Simulation summary

Calculations on L12 FeNi₃ (Pm3̄m) (+1.2% biaxial strain in the (001) plane) with optB88-vdW yield a D(E) averaged from about 0.2 eV below to about 0.2 eV above EF of 0.818 states/eV per atom, a mean carrier speed at the Fermi energy of 2.672 10⁵ m/s, a spin polarization near EF of -62.79 %, a largest on-site spin moment of 2.845 μB, a ΔE vs. the undeformed cell of 2.519 meV/atom and a ⟨σ∥⟩ (tension positive) of 2.829 GPa. In the lab, unstrained FeNi3 (Pm-3m) shows an ordered moment of 2.75 μB (for Fe, neutron diffraction).
With r2SCAN, we obtain for Pb3SnS3Se (R3m) a volume per atom of 26.8 Å³/atom.
Calculations on NaGeAs (P63mc) with PBEsol yield a volume per atom of 23.3 Å³/atom.
Calculations on ZrSe₂I₂ (C2/m) (+2% biaxial strain in the (001) plane) with GW (G₀W₀@r²SCAN) yield a calculated direct band gap of 2.365 eV.